Calculated properties

With HSE, we obtain for tetragonal PbMg₂O₄ (space group P4₁22, tetragonal) a calculated E_gap of 3.05 eV. With r2SCAN+rVV10, we obtain for triclinic In₇GeCAs₇S₃₂ (space group P1, triclinic) (spin-unpolarized) a mass per unit volume of 3.43 g/cm3 and an atomization energy per atom of 3.38 eV/atom. Calculations on the (112) surface of ScPa3N4 (space group P4/nmm) with r²SCAN yield a vacuum work function of 2.46 eV. With r²SCAN, we obtain for tetragonal Fe₂Co₄ZnAl (space group P4/mmm, tetragonal) a modulus of rigidity of 98 GPa and a Young's modulus of elasticity of 249 GPa. With r2SCAN+U, we obtain for cubic Ba₂CoUO₆ (space group Fm3̄m, cubic) a B_0 of 122 GPa. With r²SCAN, we obtain for cubic Cu₃Sb (tricopper antimonide) (space group I4̄3d, cubic) (remark: with most of the surface rearranged) an elongation of the Wulff polyhedron of 1, a flatness of the equilibrium crystal shape of 1, a largest {hkl} Wulff area fraction of 100 % and a degree of sphericity of the equilibrium crystal habit of 0.90. With r²SCAN, we obtain for La2Ni2Ir (space group Cmce) a calculated E_gap of 0.00 eV. With r²SCAN, we obtain for KAsTeO6 (space group P-31c) a mass per unit volume of 4.25 g/cm3, an energy above the convex hull of competing phases of -67 meV per atom and an atomization energy per atom of 3.97 eV/atom. With r²SCAN, we obtain for Ga-jadeite (NaGaSi₂O₆) an average volume per atom of 10.4 Å³ per atom. Experiment gives it a volume of 10.44 Å³/atom (diffraction). Calculations on monoclinic Na₅WSbSe₈ (010) (space group C2, monoclinic) with r²SCAN yield a surface energy per unit area of 0.14 J/m². With HSE, we obtain for tetragonal CuZn₂GaTe₄ (space group I4̄2m, tetragonal) a calculated E_gap of 1.75 eV. With r²SCAN, we obtain for hexagonal MnCoAs₂ (space group P6̄m2, hexagonal) a B_0 of 109 GPa.